Computed values

Within r2SCAN, moncheite (PtTe₂) ((0001) in-plane biaxial strain of -2.4%) is found to have a cell parameter a of 3.949 Å, a ⟨dNN⟩ of 2.683 Å, a shortest Pt–neighbor distance in the first coordination shell of 2.683 Å and a longest Pt bond length in the first coordination shell of 2.683 Å. Measurements on unstrained PtTe2 (CdI2 type, P-3m1) find a = 4.01, c = 5.201 Å.
Within r2SCAN, Mg3Hf2TiIr3Al3 (space group Imm2) is found to have a cell parameter a of 4.477 Å, a cell parameter along the b axis of 13.42 Å, a unit cell dimension c of 6.341 Å, a ρ of 9.895 g/cm³, a ⟨dNN⟩ of 2.697 Å and a shortest Al–neighbor distance in the first coordination shell of 2.709 Å.
Within r2SCAN, intermetallic Nb₃Mo₃RuIr (space group Pmm2, #25) is found to have a cell parameter a of 5.051 Å, a cell parameter along the b axis of 5.059 Å, a unit cell dimension c of 5.045 Å, a ρ of 11.07 g/cm³ and a ⟨dNN⟩ of 2.595 Å.
YTeF (space group C2/m) was studied in HSE06, where its cell parameter a equals 7.184 Å, its cell parameter along the b axis equals 4.149 Å, its unit cell dimension c equals 10.12 Å, its ρ equals 5.338 g/cm³, its ⟨dNN⟩ equals 2.708 Å and its mean separation ⟨d⟩ between yttrium and its 6 closest neighbors equals 2.708 Å.
Within r2SCAN, wurtzite GaN is found to have a cell parameter a of 3.189 Å, a unit cell dimension c of 5.194 Å, a ρ of 6.080 g/cm³, a ⟨dNN⟩ of 1.949 Å and a minimum distance from Ga to any other atom of 1.949 Å. Experiment gives GaN (P63mc) a = 3.189, c = 5.186 Å (wurtzite, quoted experimental value) and a density of 6.085 g/cm³ (wurtzite).
intermetallic Pt₂AgAu (space group P2/m, #10) ((001) in-plane biaxial strain of -1%) was studied in r2SCAN, where its cell parameter a equals 4.813 Å, its cell parameter along the b axis equals 2.774 Å, its unit cell dimension c equals 5.041 Å, its ρ equals 18.05 g/cm³, its ⟨dNN⟩ equals 2.774 Å and its shortest Ag–neighbor distance in the first coordination shell equals 2.774 Å.
Within r2SCAN, intermetallic TiZn₃ (space group P6₃/mmc, #194) is found to have a cell parameter a of 5.565 Å, a unit cell dimension c of 4.299 Å, a ρ of 7.028 g/cm³ and a ⟨dNN⟩ of 2.677 Å.
Within r2SCAN, tantalum vanadium silicide (TaV₂Si₆) (space group C222, #21) is found to have a cell parameter a of 4.652 Å, a cell parameter along the b axis of 7.982 Å, a unit cell dimension c of 6.402 Å, a ρ of 6.306 g/cm³ and a ⟨dNN⟩ of 2.488 Å.
SiC (space group Pnnm) was studied in r2SCAN, where its cell parameter a equals 5.093 Å, its cell parameter along the b axis equals 5.549 Å, its unit cell dimension c equals 3.072 Å, its ρ equals 3.068 g/cm³, its ⟨dNN⟩ equals 1.754 Å and its shortest C–neighbor distance in the first coordination shell equals 1.610 Å. Experiment gives SiC (moissanite (hexagonal), P63mc) a density of 3.2 g/cm³.
CuInAl3GaO8 (space group R3m) (-0.5% biaxial strain in the (0001) plane) was studied in HSE06, where its cell parameter a equals 5.782 Å, its unit cell dimension c equals 14.59 Å, its ρ equals 5.390 g/cm³, its ⟨dNN⟩ equals 1.929 Å, its shortest O–neighbor distance in the first coordination shell equals 1.890 Å and its longest O bond length in the first coordination shell equals 2.040 Å.
Within r2SCAN, intermetallic Y₂PdAg (space group P4/mmm, #123) ((110) in-plane biaxial strain of -2%) is found to have a cell parameter a of 3.549 Å, a unit cell dimension c of 7.047 Å, a ρ of 7.342 g/cm³, a ⟨dNN⟩ of 3.000 Å, a shortest Ag–neighbor distance in the first coordination shell of 3.074 Å and a longest Ag bond length in the first coordination shell of 3.549 Å.
Al₂CO (space group P-4m2, #115) was studied in r2SCAN, where its cell parameter a equals 3.272 Å, its unit cell dimension c equals 4.133 Å, its ρ equals 3.075 g/cm³, its ⟨dNN⟩ equals 1.924 Å, its shortest O–neighbor distance in the first coordination shell equals 1.959 Å and its longest O bond length in the first coordination shell equals 1.959 Å. Experimentally, Al2CO (wurtzite, P63mc) has a density of 3.09 g/cm³ (X-ray density).
MgV2Se4 (space group C2/m) was studied in r2SCAN (remark: doubtful: a missing or small moment may come from starting with too little spin, or none), where its cell parameter a equals 13.91 Å, its cell parameter along the b axis equals 3.468 Å, its unit cell dimension c equals 6.095 Å, its ρ equals 5.466 g/cm³, its ⟨dNN⟩ equals 2.519 Å and its angle between the a and c axes of the conventional cell equals 114.0 degrees.
Cs₂ZnPo₂ (space group P-1, #2) was studied in PBEsol, where its cell parameter a equals 5.145 Å, its cell parameter along the b axis equals 5.985 Å, its unit cell dimension c equals 8.669 Å, its ρ equals 5.104 g/cm³, its ⟨dNN⟩ equals 3.082 Å and its mean separation ⟨d⟩ between zinc and its 2 closest neighbors equals 2.514 Å.
intermetallic BaCo₂Cu (space group Cm, #8) was studied in r2SCAN, where its cell parameter a equals 7.084 Å, its cell parameter along the b axis equals 4.090 Å, its unit cell dimension c equals 6.092 Å, its ρ equals 6.502 g/cm³, its ⟨dNN⟩ equals 2.566 Å and its mean separation ⟨d⟩ between cobalt and its 6 closest neighbors equals 2.400 Å.
Within HSE06, CuBC₄N₄ (space group P-43m, #215) is found to have a cell parameter a of 5.439 Å, a ρ of 1.842 g/cm³ and a ⟨dNN⟩ of 1.277 Å. When it is measured, a = 5.431 Å (X-ray diffraction) and the density is 1.849 g/cm³ (from X-ray cell).